First-principles data

Compound; Space group; Method; Remark; Cell volume per atom [Å³/atom]; experiment
Sb4Te4Se3S; P1; PET-OMAD-S+D3(BJ) (machine-learned potential); -; 26; -
orthorhombic MgTa2Se3S; Pmn2_1, No. 31; r2SCAN; -; 20; -
tetragonal CaPd4Zn2; I4/mmm, No. 139; PBEsol; -; 16; -
triclinic KInIBr2; P1, No. 1; PET-OMAD-S+D3(BJ) (machine-learned potential); -; 35; -
tetragonal TiAgAl2; I-4m2, No. 119; PBEsol; -; 16; -
rhombohedral ordered In0.5Ga0.5P; R-3m, No. 166; PBEsol; -; 23; -
cubic TiAuTl; F-43m, No. 216; PBEsol; -; 21; -
Zn8SeTe7; Pmm2; r2SCAN+D3(BJ)-ATM; -; 27; -
monoclinic ordered PtTe0.75Se1.25; Pm, No. 6; PBEsol; -; 22; -
orthorhombic Zr3NbTi2Ge4; Amm2, No. 38; PBEsol; -; 17; -
tetragonal Hf2ZrPd4As4; I-42m, No. 121; PBEsol; -; 20; -
monoclinic Ag4AlGa3S8; C2, No. 5; r2SCAN; -; 21; -
trigonal Bi2Se3; P-3m1, No. 164; r2SCAN+D3(BJ); -; 30; Bi2Se3 (R-3m): volume = 28.38 Å³/atom (diffraction)
monoclinic Al2GaP3; C2/m, No. 12; PBEsol; -; 16; -
tetragonal Mg2La2Sb2O; I4/mmm, No. 139; r2SCAN; -; 23; -
CaAgTeF; P4/nmm; PBEsol; -; 20; -
Zr5AgIn4; P4/mmm; MACE-MPA-0 (machine-learned potential); -; 22; -
rhombohedral YAuO2; R-3m, No. 166; r2SCAN+D3(BJ); -; 16; -
CaCd2; P63/mmc; r2SCAN; -; 25; -
cubic ordered Ni3Si0.5Ge0.5; Fm-3m, No. 225; MACE-MPA-0 (machine-learned potential); -; 11; -
monoclinic Cu2SO5; C2/m, No. 12; r2SCAN; -; 12; volume = 11.94 Å³/atom (diffraction)
Li2TeF6; P312; r2SCAN; -; 12; -
body-centered cubic Ta; -; PET-OMAD-S (machine-learned potential); -; 18; volume = 18.06 Å³/atom (diffraction)
tetragonal Y4AgZn; P4/mmm, No. 123; PET-OMAD-S (machine-learned potential); -; 26; -
Ni2Cu2In3; Fmm2; PBEsol; -; 15; -
tetragonal Mg2Sc2Pd5Pt7; I-42m, No. 121; PBEsol; -; 15; -
hexagonal NaBeSb; P6_3/mmc, No. 194; PBEsol; -; 23; volume = 23.10 Å³/atom (diffraction)
Cu2TeCl6; R-3; r2SCAN+D3(BJ); -; 24; -
cubic Rb2KCoH6; Fm-3m, No. 225; PBEsol; -; 14; -
hexagonal PdNi5; P-6m2, No. 187; MACE-MPA-0 (machine-learned potential); -; 12; -
monoclinic Fe4Pt3Pd2; C2/m, No. 12; SevenNet-l3i5 (machine-learned potential); doubtful: it relaxed to a cell whose proportions differ from the given one's by over 8%; 14; -
YNi4SnAl2; C2/m; PET-OMat-S (machine-learned potential); -; 16; -